Computed values

1. monoclinic CsAg(SeO<sub>4</sub>)<sub>2</sub> (C2/m, monoclinic): perturbation theory (r2SCAN) high-frequency dielectric constant used as input to AMSET 3.9
2. hexagonal SrSb<sub>2</sub>O(BO<sub>3</sub>)<sub>2</sub> (P6<sub>3</sub>/m, hexagonal): r2SCAN+rVV10 calculated minimum vertical gap between the valence and conduction bands 3.33 eV
3. rhombohedral Fe<sub>2</sub>Co<sub>2</sub>Al (R-3m, rhombohedral), (11-20) face: r2SCAN meta-GGA surface energy σ 2.4 J/m²
4. VTe2 (P-3m1): r2SCAN+rVV10 calculated bandgap energy 0.0 eV
5. orthorhombic Nb<sub>3</sub>N<sub>2</sub> (Immm, orthorhombic), temperature: 300: HSE06 hybrid DFT four-phonon scattering fraction for heat-carrying phonons at room temperature (BTE, HSE06) 22.7 %, phonon mean-free-path at a normalised accumulated thermal conductivity of 0.5 at room temperature (Peierls–Boltzmann equation, HSE06) 38.9 nm, Δκ<sub>L</sub>/κ<sub>L</sub> from natural to isotopically pure composition (HSE06, 300 K) 0.7 %
6. Si2Se (Cmce): HSE06 hybrid DFT calculated minimum vertical gap between the valence and conduction bands 0.68 eV
7. rhombohedral HfZr<sub>2</sub>C (R-3m, rhombohedral): r2SCAN meta-GGA density 8.32 g/cm3, decomposition energy ΔE<sub>d</sub> (compound minus competing phases) 108 meV per atom, cohesion energy 6.81 eV/atom, DOS at the Fermi level 0.67 per eV per atom
8. cubic Th<sub>3</sub>HgC (Pm-3m, cubic): r2SCAN meta-GGA density 11.57 g/cm3, decomposition energy ΔE<sub>d</sub> (compound minus competing phases) 72 meV per atom, cohesion energy 5.47 eV/atom, DOS at the Fermi level 0.67 per eV per atom
9. orthorhombic Sc<sub>3</sub>ReO (Cmcm, orthorhombic): r2SCAN meta-GGA E<sub>form</sub> -1.3 eV/atom
10. Nb3BeC (Cmcm), (023) surface: r2SCAN meta-GGA surface energy σ 2.8 J/m²
11. BaMnF4 (Cmc21): r2SCAN+U cell volume per atom 16 Å3/atom [experiment: volume = 15.93 Å³/atom (245 K, diffraction)]
12. rhombohedral Sb<sub>3</sub>Se<sub>4</sub> (R-3m, rhombohedral): r2SCAN, from the optical spectrum free-carrier plasma frequency ω<sub>p</sub> 3.83 eV